Task: estimate the DFT-r2SCAN result for LiNbFeGa (F-43m).
Answer: modulus of elasticity in shear 85 GPa and Young's modulus (Y) 208 GPa

Q: What does DFT-r2SCAN give for MgFe9Ga2 (P-3m1)?
A: The formation energy from the elements is -0.01 eV per atom.

Q: What does DFT-r2SCAN give for the (114) surface of NbB (I41/amd)?
A: The vacuum work function is 3.72 eV.
As measured, NbB (Cmcm) has a work function of 3.58 eV (extrapolated to 0 K from linear high-temperature dependence).

Task: estimate the DFT-r2SCAN result for WBeN2 (#186).
Answer: mass per unit volume 10.35 g/cm^3 and cohesive energy 6.25 eV per atom

Q: What does DFT-r2SCAN give for Hf3Se2S (#123)?
A: The mean atomic volume is 22.6 Å3/atom.

Q: What does r²SCAN+U give for VRu2O6 (#7) (remark: the magnetic order is undecided)?
A: The largest local moment is 0.90 Bohr magnetons, the saturation magnetization is 0.06 T and the absolute spin polarisation at the Fermi level is 6 %.

Q: What does DFT-r2SCAN give for V3Fe3Sn4 (C2/m)?
A: The mean atomic volume is 17.1 Å3/atom.

Q: What does DFT-r2SCAN give for Pt2TaB (#164)?
A: The theoretical E_g is 0.00 eV.

Q: What does DFT-r2SCAN give for AlCr2Ti2C3 MAX phase?
A: The formation energy from the elements is -0.57 eV per atom.

Q: What does r²SCAN+U give for NiW2O6 (C2/m)?
A: The theoretical smallest direct band-gap energy E_g,dir is 1.98 eV.

Q: What does r²SCAN+rVV10 give for GeAs2Se5 (#4)?
A: The formation energy from the elements is -0.17 eV per atom.

Task: estimate the DFT-r2SCAN result for a GaNaH4(201) slab (#63).
Answer: surface energy σ 0.16 J/m2

Q: What does DFT-r2SCAN give for V2Mn3C3 (R-3m) (no spin)?
A: The mean atomic volume is 9.3 Å3/atom.

Task: estimate the DFT-r2SCAN result for Sc2MoO6 (P2/c).
Answer: mean atomic volume 10.8 Å3/atom

Q: What does DFT-r2SCAN give for Co2Cr2V2LiB12 (#71) (no spin)?
A: The modulus of elasticity in shear is 223 GPa and the Young's modulus (Y) is 527 GPa.

Q: What does DFT-r2SCAN give for VAg3O4 (#220) (no spin)?
A: The theoretical E_g is 1.50 eV.

Task: estimate the DFT-r2SCAN result for TmScMn2C2 (P-4m2).
Answer: formation energy from the elements -0.36 eV per atom

Task: estimate the r²SCAN+rVV10 result for Cs2TlCuMn2Te4 (P42/nnm).
Answer: mean atomic volume 33.8 Å3/atom

Task: estimate the r²SCAN+U result for Fe11O16 (#9).
Answer: mean atomic volume 10.9 Å3/atom

Task: estimate the r²SCAN+rVV10 result for La2SiOSe4 (P21) (no spin).
Answer: mean atomic volume 25.7 Å3/atom

Task: estimate the r²SCAN+rVV10 result for CrIr2O7 (C2/c).
Answer: mean atomic volume 10.1 Å3/atom

Task: estimate the r²SCAN+rVV10 result for NiBBi (#2).
Answer: mean atomic volume 16.6 Å3/atom

Q: What does r²SCAN+U+rVV10 give for WSeF2 (#143)?
A: The mass per unit volume is 7.10 g/cm^3 and the decomposition energy (negative if stable) is 42 meV per atom.

Q: What does r²SCAN+rVV10 give for CdTe (#61)?
A: The mean atomic volume is 35.1 Å3/atom.
In the lab, CdTe (F-43m) shows a volume of 34.01 Å³/atom (diffraction).

Q: What does DFT-r2SCAN give for Co2Cu2AgCaGe2O12 (#48)?
A: The formation energy from the elements is -1.37 eV per atom.

Q: What does DFT-r2SCAN give for ordered Hf0.5Ti0.5Pd3 (#225) (remark: the magnetic order is undecided)?
A: The net spin moment is 0.03 μ_B/atom.

Q: What does DFT-r2SCAN give for PdMgF5 (#8)?
A: The theoretical smallest direct band-gap energy E_g,dir is 0.69 eV.

Q: What does DFT-HSE06 give for Ga2NbO5 (Cc)?
A: The theoretical E_g is 3.62 eV.

Q: What does DFT-r2SCAN give for AlInBaSi (#63)?
A: The mass per unit volume is 4.86 g/cm^3, the decomposition energy (negative if stable) is 71 meV per atom, the cohesive energy is 3.58 eV per atom and the density of states at the Fermi level is 0.25 per eV per atom.

Task: estimate the DFT-r2SCAN result for Ga6Fe6Sc (#71).
Answer: compression modulus 131 GPa

Task: estimate the DFT-r2SCAN result for AlFe7 (#12).
Answer: compression modulus 167 GPa

Q: What does r²SCAN+U give for MnO(OH)·H2O (P1)?
A: The energy lowering from the trial's own spin structure to the most stable one found, whether collinear or non-collinear is 21.3 meV per magnetic atom, the energy gain of noncollinear order at fixed geometry is 2.5 meV per magnetic atom, the angle between moments on the nearest non-collinearly aligned neighbours is 98 deg, the energy gain of noncollinear order over the lowest collinear state is 2.6 meV per magnetic atom, the noncoplanar energy gain ΔE vs. the lowest collinear or coplanar spin arrangement is 0.0 meV per magnetic atom and the magnetisation with non-collinear order allowed is 0.00 T.